DFT results

Task: estimate the LDA result for the chalcopyrite copper gallium diselenide(110) surface (8.0 Å thin film).
Answer: ionization energy 5.46 eV

Q: What does HSE06@PBE give for a film, in (0001) orientation, of cadmium metastannate (CdSnO₃) (slab thickness of about 15 Å, indexed in the ordered cell, Cd atoms nearest the surface replaced with Zn)?
A: The ionization energy is 8.22 eV.

Task: estimate the WC result for the (0001) surface of corundum-type In2O3 (space group R-3c) (9.7 Å film).
Answer: ionization energy 6.58 eV
Measurements on In2O3 (Ia-3) find an ionisation energy of 8.15 eV.

Q: What does PBE0@PBE give for the half-Heusler lithium zinc phosphide(110) surface (6.1 Å thin film)?
A: The ionization energy is 5.19 eV.

Task: estimate the HSE06@PBE result for an atomically thin sheet of Al₃GaSe₂S₂ (remark: doubtful).
Answer: ionization energy 6.27 eV

Task: estimate the GGA-PBEsol result for the (010) surface plane of magnesium metavanadate (MgV₂O₆) (space group C2/m, No. 12) (6.9 Å thin film).
Answer: ionization energy 7.60 eV

Q: What does revPBE+D3(BJ) give for a sheet of SnGeSSe3 (space group Cm) (4 layers) (remark: doubtful)?
A: The ionization energy is 5.91 eV.

Q: What does PBE+D3 give for a sheet of BiSbS3 (space group Cm) (3 layers) (remark: doubtful)?
A: The ionization energy is 6.09 eV.

Q: What does PBE+D3(BJ) give for an atomically thin sheet of BiSbTe₃ (space group R3m, No. 160) (2 monolayers) (remark: doubtful)?
A: The ionization energy is 4.83 eV.

Q: What does rev-vdW-DF2 give for the ordered Sn₀.₂₅Si₀.₇₅(100) surface (space group C2/m, No. 12) (9.9 Å layer with hydrogen surface passivation)?
A: The ionization energy is 4.86 eV.

Task: estimate the HSE06 result for the (110) surface of zinc-blende ScN (space group F-43m) (5.1 Å film).
Answer: ionization energy 4.00 eV

Q: What does revPBE give for the ordered Sc₀.₅Al₀.₅N(112̄0) surface (space group P3m1, No. 156) (8.3 Å thin film)?
A: The ionization energy is 4.14 eV.

Task: estimate the r²SCAN result for a sheet of BN (space group P-6m2) (1 layer).
Answer: ionization energy 6.03 eV

Task: estimate the HSEsol result for a neutral Bi vacancy (VBi) in a sheet of bismuth selenide (Bi₂Se₃) (35-atom supercell) (remark: doubtful).
Answer: ionization energy 6.58 eV

Task: estimate the r²SCAN result for the CuPt-ordered In₀.₅Ga₀.₅Sb(112̄0) surface (8.9 Å thin film).
Answer: ionization energy 4.80 eV

Q: What does PBE+U give for an atomically thin sheet of vanadium tetrafluoride (VF₄)?
A: The ionization energy is 9.31 eV.

Task: estimate the r²SCAN result for the wurtzite cadmium sulfide(101̄0) surface (14.6 Å thin film).
Answer: ionization energy 6.20 eV
Measurements on CdS (P63mc) find an ionisation energy of 7.21 eV.

Task: estimate the PBE0@PBE result for the rock-salt rubidium bromide(110) surface (4.8 Å thin film).
Answer: ionization energy 7.01 eV

Task: estimate the GGA-PBE result for the ordered Mg₀.₂Zn₀.₈S(112̄0) surface (space group R3m, No. 160) (5.8 Å thin film).
Answer: ionization energy 6.14 eV

Q: What does r²SCAN+SOC give for an atomically thin sheet of MoSeTe (remark: doubtful)?
A: The ionization energy is 5.10 eV.

Q: What does LDA give for the (112̄0) surface plane of zinc silicon nitride (ZnSiN₂) (space group P3m1, No. 156) (6.1 Å thin film)?
A: The ionization energy is 5.57 eV.

Task: estimate the GGA-PBEsol result for the (001) surface plane of cesium strontium bromide (CsSrBr₃) (space group Pnma, No. 62) (16.2 Å thin film).
Answer: ionization energy 6.53 eV

Task: estimate the HSE06 result for the (001) surface of baddeleyite-type TiO2 (space group P21/c) (12.3 Å film).
Answer: ionization energy 8.60 eV
As measured, TiO2 (P42/mnm) has an ionisation energy of 7.57 eV (single crystal, (001) face, UPS work function plus XPS valence-band edge).

Task: estimate the HSE06@PBE result for the KO₃Cl(100) surface (space group Pnma, No. 62) (13.8 Å thin film).
Answer: ionization energy 7.63 eV